Simulation summary

r2SCAN meta-GGA run on Zr2VN3 in Amm2, on the lattice of Nb2VN3 finished: N(E) within ~0.2 eV of EF = 0.431 states/eV per atom, direction-averaged Drude plasma frequency = 3.377 eV, product of resistivity and electron mean free path, averaged over directions = 16.14 10⁻¹⁶ Ω m²
r²SCAN+D3(BJ)-ATM run on AlHg2CuS4 in I-4 finished: calculated VBM–CBM gap = 0.5 eV
PET-OMat-S (machine-learned potential) run on ordered In0.25Al0.75As in Amm2 finished: atomic volume = 25 Å3/atom
DFT (PBEsol) run on SiGe in Pmma finished: calculated VBM–CBM gap = 0.3 eV; vs experimental value: Si0.5Ge0.5 (alloy, amorphous): optical gap = 1.45 eV (film, hydrogenated a-Si,Ge:H, about 50 at.% Ge, glow discharge, Tauc plot)
HSE06 hybrid DFT run on AlB2-type HfB2, (10-10) plane strained biaxially by +0.75% finished: atomic volume = 10 Å3/atom; vs experimental value: unstrained HfB2 (P6/mmm): volume = 9.90 Å³/atom (diffraction)
r²SCAN+D3(BJ) run on AlCa2O4 in I4/mmm finished: atomic volume = 11 Å3/atom
BEEF-vdW run on RhMgCsCl6 in P312 (remark: doubtful) finished: electron band mass = 4.71 m0
rev-vdW-DF2 run on CuPd2Fe in P4/mmm finished: N(E) within ~0.2 eV of EF = 0.697 states/eV per atom, average electron speed at the Fermi level = 4.323 10⁵ m/s, spin polarisation near the Fermi level = -53.91 %, largest local magnetic moment (spin contribution) = 2.951 Bohr magnetons
r²SCAN+D3(BJ) run on Zr3SSe5 in P3m1, (0001) plane strained biaxially by +1% finished: lattice parameter a = 3.806 Å, c lattice constant = 18.26 Å, volumetric mass density = 5.077 g cm⁻³, average nearest-neighbour interatomic distance = 2.669 Å, smallest first-neighbour distance of zirconium = 2.577 Å, first-shell Zr bond distance (max.) = 2.709 Å
r2SCAN meta-GGA run on chalcopyrite ZnSnAs2 in I-42d, -1.6% uniaxial strain along [001] finished: atomic volume = 25 Å3/atom; vs experimental value: unstrained ZnSnAs2 (I-42d): volume = 25.04 Å³/atom (diffraction)
r2SCAN meta-GGA run on CdHg3Se4 in Cm finished: atomic volume = 29 Å3/atom
HSE06 hybrid DFT run on SnHfO3 in R3m, -3% biaxial strain in the (0001) plane finished: calculated Eg (direct) = 3.738 eV
DFT (PBEsol) run on HgPb2SeTe2 in P1 (remark: without LO-TO splitting) finished: top zone-centre optical mode = 142 cm⁻¹
HISS run on Ga2CuAuSe4 in I-42m finished: calculated VBM–CBM gap = 1.0 eV
HSE06 hybrid DFT run on Cu2Pt3Ba in P6/mmm finished: heat of formation = -0.6 eV atom⁻¹
DFT (PBEsol) run on Ag4HfSc in P4/mmm finished: calculated VBM–CBM gap = 0.0 eV
rev-vdW-DF2 run on 2H-WS2 in P63/mmc, +0.75% biaxial strain in the (0001) plane finished: atomic volume = 18 Å3/atom; vs experimental value: unstrained WS2 (P63/mmc): volume = 17.68 Å³/atom (diffraction)
r2SCAN meta-GGA run on ordered ZrSi0.5Ge0.5O4 in I-4m2 finished: heat of formation = -3.1 eV atom⁻¹
TASK run on KCsS in R-3m finished: calculated Eg (direct) = 5.009 eV
SCAN+rVV10 run on VRuTaN3 in P3 finished: calculated VBM–CBM gap = 0.0 eV
r2SCAN meta-GGA run on ordered CuIn0.5Ga0.5SeO in Fmm2 (remark: without LO-TO splitting) finished: top zone-centre optical mode = 514 cm⁻¹
r2SCAN meta-GGA run on SnSrP in P4/nmm finished: intrinsic resistivity at 300 K = 48 μΩ-cm
PET-OMAD-S (machine-learned potential) run on ordered BeSnP0.5As1.5 in C2, (001) plane strained biaxially by +3% finished: frequency of the lowest Γ-point optical mode (negative values denote imaginary frequencies) = 82.36 cm⁻¹
HSE06+D3 run on GaSCl in P2_1/m, lattice parameters set to AlSCl values finished: frequency of the lowest Γ-point optical mode (negative values denote imaginary frequencies) = 59.96 cm⁻¹
DFT (PBEsol) run on ordered In0.8Al0.2P0.8As0.2 in Imm2, (010) plane strained biaxially by +1.5% finished: frequency of the lowest Γ-point optical mode (negative values denote imaginary frequencies) = 50.05 cm⁻¹
r2SCAN meta-GGA run on B2Al4P5As in P3m1 (remark: without LO-TO splitting) finished: top zone-centre optical mode = 712 cm⁻¹
DFT (PBEsol) run on TaAgO3 in C2/m, (010) plane strained biaxially by -0.8% (remark: without LO-TO splitting) finished: top zone-centre optical mode = 918 cm⁻¹
r2SCAN meta-GGA run on MgHf2O5 in Cmcm finished: mean electronic dielectric constant ε∞ = 3.561, n_avg (long-wavelength limit, mean over directions) = 1.887
DFT (PBEsol) run on V2SrO6 in C2/m, (010) plane strained biaxially by +2.4% (remark: doubtful: two programs disagree under PBEsol) finished: mean in-plane stress σ∥ (positive = tensile) = 1.804 GPa
r2SCAN meta-GGA run on AuRh3La2 in R-3m finished: volumetric mass density = 11.15 g cm⁻³, average nearest-neighbour interatomic distance = 2.872 Å, lattice parameter a = 5.537 Å, c lattice constant = 13.18 Å, average Au-site bond length (6 nearest neighbors) = 2.717 Å
r2SCAN meta-GGA run on ordered Mn2FeSi2.5Ge0.5 in Imm2 finished: N(E) within ~0.4 eV of EF = 0.345 states/eV per atom, spin polarisation near the Fermi level = -31.86 %, highest phonon frequency at q = 0 for the cell used in the calculation = 433.2 cm⁻¹, largest local magnetic moment (spin contribution) = 2.202 Bohr magnetons, ΔE_mix vs. Cmmm Mn2FeGe3 and Cmmm Mn2FeSi3 = 12.23 meV atom⁻¹
HISS run on CoAuCu in P3m1, +3% biaxial strain in the (11-20) plane finished: atomic volume = 15 Å3/atom